Calculated properties

- SnSb (R3m), lattice parameters set to BiSb values: SevenNet-0 (machine-learned potential) lowest ω_opt(Γ) (< 0 if imaginary) 93.64 cm⁻¹
- Si₅GeP₆ (Cm): rVV10 atomic volume 21.2 A^3/atom
- Pt₄AgTiCu₄ (Pmmm), 5 GPa: r2SCAN+rVV10 density of states within about 0.2 eV of the Fermi energy 0.472 states/eV per atom
- Zr₂AuAg (Pmmm): r2SCAN atomic volume 19.6 A^3/atom
- Rb₂LiRhBr₆ (P3̄m1), uniaxial [112̄0] strain of +2%: r2SCAN (remark: without LO-TO splitting) ω_max(Γ) 287 cm⁻¹
- InGa₅ScSb₇ (R3m): HSE12s electron effective mass m* 0.07 m₀
- MgBr₂ (R3̄m): HSE06+BSE BSE refractive index at 589 nm 2.023
- BiY₃Se₆ (Pm): r2SCAN+D3(BJ) crystallographic density Dx 5.530 g/cc, ⟨dNN⟩ 2.790 Å, length of lattice vector a 7.164 Å, unit cell dimension b 4.114 Å, unit-cell edge length c 9.971 Å, conventional unit-cell parameter β 104.0 °
- Ca₂MnI₆ (P3̄1m): r2SCAN highest spin magnetic moment among all atomic sites 4.486 μB
- SrPtP (P6̄m2): HSE06 (remark: without LO-TO splitting) ω_max(Γ) 312 cm⁻¹
- YO₂ (C2/m): PBEsol ⟨dNN⟩ (Y site, 8-fold coordination) 2.385 Å
- Li₂ScO₆Cl (R3̄): MACE-MPA-0 (machine-learned potential) atomic volume 9.8 A^3/atom
- RbKPdBr4 (Pmmm), +1.12% shear strain between [001] and [100]: PBEsol lowest ω_opt(Γ) (< 0 if imaginary) 49.44 cm⁻¹
- Ag₂SiSe₃ (P2₁/c), uniaxial [010] strain of -2.4%: PET-OMat-S (machine-learned potential) atomic volume 25.0 A^3/atom
- PdCoO₂ delafossite, biaxial ε∥ = +2.4%, (0001) plane: PBEsol (remark: without LO-TO splitting) ω_max(Γ) 680 cm⁻¹ [observed: unstrained PdCoO2 (delafossite, R-3m): highest zone-centre phonon 730 cm⁻¹ (single crystal)]
- InGa₂P₃ (P3m1), biaxial ε∥ = +1.6%, (0001) plane: PET-MAD-S 1.6+D3(BJ) (machine-learned potential) strain energy 5.563 meV/atom, avg. in-plane stress (+ = tension) 2.507 GPa
- Cu4Si (I-42m): PBEsol (remark: without LO-TO splitting) ω_max(Γ) 453 cm⁻¹
- CoNiCu (P3m1): RPA@PBEsol (remark: doubtful: it includes the strain energy of another functional's geometry) formation enthalpy 0.04 eV atom⁻¹
- In₃Zn (Pm3̄m): PET-OMAD-S (machine-learned potential) atomic volume 23.0 A^3/atom
- Ca₃BeN₂O (P4/mmm): HSE06 elastic modulus C13 50.26 GPa, elastic modulus C33 223.3 GPa, elastic modulus C44 27.00 GPa, Poisson's ratio (Hill) 0.284, isotropic aggregate VP 7.538 km/s, vt (polycrystal) 4.136 km/s
- BaSrLaTaO₆ (R3): MS1 formation enthalpy -3.21 eV atom⁻¹
- fluorite-type BaBr₂: LAK atomic volume 39.2 A^3/atom [observed: BaBr2 (Pnma): volume 33.90 Å³/atom (diffraction)]
- MoWOF₈ (Cm): rVV10 atomic volume 15.4 A^3/atom
- Ba₂MgO₂Cl₂ (C2/m): HSE06 calculated minimum vertical band gap 5.356 eV
- Ba₂CrTaSO₅ (I4mm): LAK (remark: not the ground state; doubtful: it includes the strain energy of another functional's geometry) formation enthalpy -2.78 eV atom⁻¹
- AgAuSn (R-3m): LDA density of states within about 0.2 eV of the Fermi energy 0.315 states/eV per atom
- In₃Ga₂Al₂As₇ (I4̄m2): vdW-DF3-opt1 (remark: doubtful: the gap is so narrow that the bands may be crossed or inverted) calculated minimum vertical band gap 0.123 eV
- NbCo₂Pt (Fm3̄m): HSE03 atomic volume 14.2 A^3/atom
- Cd₃ZnS₄ (I4̄2m): HSE06 atomic volume 24.0 A^3/atom
- RbVCl3 (P63/mmc): PBE0 (remark: not the ground state) atomic volume 27.5 A^3/atom [observed: volume 25.77 Å³/atom (diffraction)]
- In₂GaAs₂Sb (P3m1): r2SCAN atomic volume 28.7 A^3/atom
- MnP-type NiGe: r2SCAN density of states within about 0.2 eV of the Fermi energy 0.305 states/eV per atom